Benchmark for ErPS4 (I41/acd)

Volume. Calculations give 22.48 Å³/atom with DFT-r2SCAN. Measurements give 22.22 Å³/atom (diffraction).